{"compound": "Sn3Hg3Se2Te4", "space_group": "Cm", "method": "rev-vdW-DF2", "calculated energy gap [eV]": 0.0}
{"compound": "ScOF", "space_group": "R-3m", "method": "HSE06", "calculated energy gap [eV]": 6.3}
{"compound": "C10H4F3NO2S", "space_group": "P21/c", "method": "DD-r2SCANH", "calculated energy gap [eV]": 5.5}
{"compound": "LaNbO4", "space_group": "I41/amd", "system": "on the lattice of LuNbO4", "experiment": "unstrained LaNbO4 (monoclinic fergusonite, C2/c): band gap = 4.35 eV (powder, UV-vis diffuse reflectance)", "method": "DD-r2SCANH", "calculated energy gap [eV]": 6.7}
{"compound": "HfS3", "space_group": "Cmcm", "system": "+2% biaxial strain in the (010) plane", "experiment": "unstrained HfS3 (P21/m): band gap = 1.95 eV", "method": "r2SCAN+D3(BJ)", "calculated energy gap [eV]": 1.3}
{"compound": "Ti2Cr2N3", "space_group": "I4/mmm", "method": "AM05", "calculated energy gap [eV]": 0.0}
{"compound": "SrC4O4", "space_group": "I41/amd", "system": "on the lattice of CaC4O4", "method": "PBEsol", "calculated energy gap [eV]": 3.6}
{"compound": "monoclinic BaBiO3", "space_group": "C2/m", "method": "HSE06", "calculated energy gap [eV]": 0.9}
{"compound": "SrInAlS4", "space_group": "P4/nbm", "system": "with the lattice vectors of SrGaAlS4", "method": "evGW@r2SCAN", "calculated energy gap [eV]": 4.7}
{"compound": "Sr2PI", "space_group": "R-3m", "method": "WC", "calculated energy gap [eV]": 1.6}
{"compound": "Hf2TlC", "space_group": "P63/mmc", "system": "[0001] axis strained uniaxially by +3%", "method": "HSE06", "calculated energy gap [eV]": 0.0}
{"compound": "Ba3CaO4", "space_group": "Cmmm", "method": "MGGAC", "calculated energy gap [eV]": 2.3}
{"compound": "Hg4MgSe4Te", "space_group": "Imm2", "method": "HSE06", "calculated energy gap [eV]": 0.3}
{"compound": "C8H6N2O2S4", "space_group": "P-1", "method": "r2SCANh", "calculated energy gap [eV]": 1.9}
{"compound": "LaMnSiN", "space_group": "P4/nmm", "system": "[001] axis strained uniaxially by -3.6%", "method": "HSE06", "calculated energy gap [eV]": 0.0}
{"compound": "PtAl5", "space_group": "P-3m1", "system": "with the lattice vectors of NiAl5", "method": "rSCAN", "calculated energy gap [eV]": 0.0}
{"compound": "SnGe5", "space_group": "P21/m", "system": "+1% equibiaxial strain in (001)", "method": "HSE06", "calculated energy gap [eV]": 0.0}
{"compound": "CaReF6", "space_group": "R-3", "system": "[0001] axis strained uniaxially by -2.4%", "method": "HSE06", "remark": "doubtful: the cell may not be fully relaxed", "calculated energy gap [eV]": 4.1}
{"compound": "Ca4H6BrCl", "space_group": "C2/m", "system": "-1.5% uniaxial strain along [010]", "method": "B3PW91", "calculated energy gap [eV]": 3.0}
{"compound": "HfPt7", "space_group": "Fm-3m", "method": "HSE06", "calculated energy gap [eV]": 0.0}
{"compound": "Ta2Ir5Mn", "space_group": "Amm2", "method": "PBEsol+DMFT", "calculated energy gap [eV]": 0.0}
{"compound": "InAlS2Se", "space_group": "Cmc21", "system": "+3% equibiaxial strain in (010), other strain components zero", "method": "DD-r2SCANH", "calculated energy gap [eV]": 2.7}
{"compound": "CsBrCl2", "space_group": "P63/mmc", "system": "+2% equibiaxial strain in (0001)", "method": "PBEsol", "calculated energy gap [eV]": 2.6}
{"compound": "Bi2YS4Cl", "space_group": "C2/m", "system": "with the lattice vectors of Bi2InS4Cl", "method": "DSH", "calculated energy gap [eV]": 2.6}
{"compound": "TiNbC", "space_group": "P3m1", "system": "ordering with P3m1 symmetry, 25% of pairs unlike", "method": "PBEsol", "calculated energy gap [eV]": 0.0}
{"compound": "PbGeAs2", "space_group": "I-42d", "system": "at p = 4 GPa", "method": "HSE06", "calculated energy gap [eV]": 0.0}
{"compound": "NiWO4", "space_group": "P2/c", "system": "+1% biaxial strain in the (010) plane", "experiment": "unstrained NiWO4 (monoclinic wolframite, P2/c): band gap = 3.0 eV (powder, 300 K, optical absorption)", "method": "PBEsol+DMFT", "calculated energy gap [eV]": 2.8}
{"compound": "SO3", "space_group": "P21/c", "system": "under +2.25% shear between [001] and [010]", "method": "HSE06+D3(BJ)", "calculated energy gap [eV]": 7.5}
{"compound": "Cs2AlGaC4O12", "space_group": "P-1", "system": "[100] axis strained uniaxially by +1%", "method": "RS-DDH", "calculated energy gap [eV]": 8.0}
{"compound": "beta-MgMoO4", "space_group": "C2/m", "system": "-1.5% equibiaxial strain in (001)", "experiment": "unstrained MgMoO4 (C2/m): band gap = 4.97 eV (single crystal, optical absorption edge)", "method": "HSE06", "calculated energy gap [eV]": 5.3}
{"compound": "Ta5V2", "space_group": "R-3m", "method": "r2SCAN", "calculated energy gap [eV]": 0.0}
{"compound": "Sc2TeS", "space_group": "R-3m", "system": "with the lattice vectors of Y2TeS", "method": "HISS", "calculated energy gap [eV]": 0.0}